Compound & Symmetry & Case & measured & Method & Remark & Result \\
\hline
ordered VSe$_{0.75}$S$_{0.25}$ & Pm & - & - & PET-OMat-S (machine-learned potential) & - & modulus of rigidity (Hill average) 55.55 GPa; VRH Young's modulus 135.6 GPa; highest phonon frequency at q = 0 for the cell used in the calculation 353.2 cm-1; mixing energy relative to VS and VSe in the Pnma structure 11.11 meV atom⁻¹; Poisson's ratio ν$_H$ in the Hill approximation 0.221; polycrystalline longitudinal sound velocity 4.944 km/s \\
Ta$_7$W & P$\bar{4}$m2 & - & - & HSE06 & doubtful: it includes the strain energy of another functional's geometry & mixing enthalpy (reference states: W and Ta, both in space group Pm$\bar{3}$n) 10.85 meV atom⁻¹ \\
(11$\bar{2}$0)-oriented CsLuTe$_2$ surface & R$\bar{3}$m & 8.8 Å film & - & LDA & doubtful: it includes the strain energy of another functional's geometry & surface energy γ 0.46 J m-2 \\
MgNiN & P4/mmm & (110) surface, 13.2 Å film & - & PBEsol & - & E$_{vac}$ − E$_F$ 4.10 eV \\
(111)-oriented AuCu3-type YbSn$_3$ surface & - & 5.3 Å film & - & r2SCAN+D3(BJ) & - & E$_{vac}$ − E$_F$ 3.58 eV \\
rhombohedral dibismuth tritelluride & - & 2D slab, 3 layers & Bi2Te3 (R-3m): electron affinity 5.2 eV & LDA & - & conduction band minimum below the vacuum level 4.75 eV \\
BaMnAl$_3$ & Pm$\bar{3}$m & La dopant on a Ba site (La$_\text{Ba}$), 1 in 8 & - & HSE06 & doubtful & density of states within about 0.4 eV of the Fermi energy 0.255 states/eV per atom \\
Sc3Ir2Sn & P4/mmm & (110) surface, 8.8 Å film & - & HISS+SOC & - & E$_{vac}$ − E$_F$ 3.96 eV \\
MgLa12Al3 & P4/mmm & neutral Mg-on-La antisite (site 1 of 5), 32-atom cell, from the pure elements & - & PBEsol & - & E$_f$ -0.12 eV \\
SrPtGa & P6$_3$/mmc & Hg dopant on a Ga site (Hg$_\text{Ga}$), 1 in 8 & - & r2SCAN+SOC & - & substitution energy 0.49 eV \\
Ca2BN2Cl & Pnma & (001) surface, 13.4 Å film & bulk Ca2BN2Cl (Pnma): band gap 3.99 eV (powder, diffuse reflectance) & HSE06 & - & theoretical energy band gap 0.66 eV \\
alpha-cristobalite germanium(IV) oxide & - & Pt dopant on a Ge site (Pt$_\text{Ge}$), 1 in 8 & - & MACE-MPA-0 (machine-learned potential) & - & substitution energy 5.79 eV \\